Simulation summary

compound  space group  theory  remark  atomic volume [Å³/atom]  measured
Fe<sub>4</sub>P<sub>12</sub>Pr  Im-3, cubic  PBE+D3  -  14  volume 14.03 Å³/atom (diffraction)
hydrogen trititanate  C2/m, monoclinic  AM05  -  12  volume 11.31 Å³/atom (300 K, diffraction)
α-tin monoxide  -  r2SCAN+rVV10  -  17  volume 18.13 Å³/atom (296 K, diffraction)
thallium gallium telluride  I4/mcm, tetragonal  PBE+D3  -  30  volume 30.48 Å³/atom (diffraction)
magnesium plumbide  Fm-3m, cubic  PBE+D3  -  26  volume 26.62 Å³/atom (diffraction)
HoPt<sub>2</sub>  Fd-3m, cubic  OFR2  -  18  volume 18.19 Å³/atom (diffraction)
PbFeO(BO3)  Pnma  PBE+D3  D3 may have made this false  12  volume 12.43 Å³/atom (diffraction)
AsCV<sub>2</sub> MAX phase  -  RPBE  -  12  -
TlAgSe2  P-31m  rev-vdW-DF2  -  28  volume 28.01 Å³/atom (diffraction)
zinc blende aluminum arsenide  F-43m, cubic  optB86b-vdW  -  23  volume 22.67 Å³/atom (diffraction)
Ru2CeSi2  I4/mmm, No. 139  r2SCAN  -  17  volume 17.15 Å³/atom (diffraction)
Na3Si17  Fd-3m  revPBE+D3  -  19  -
cubic Laves phase Fe<sub>2</sub>Gd  -  optB86b-vdW  -  16  -
gallium trichloride  C2/m, monoclinic  HSEsol  -  32  volume 29.31 Å³/atom (diffraction)
pyrochlore ytterbium titanate  -  rev-vdW-DF2  -  12  volume 11.68 Å³/atom (diffraction)
T1-pentamolybdenum trisilicide  -  B3LYP  -  15  volume 14.17 Å³/atom (diffraction)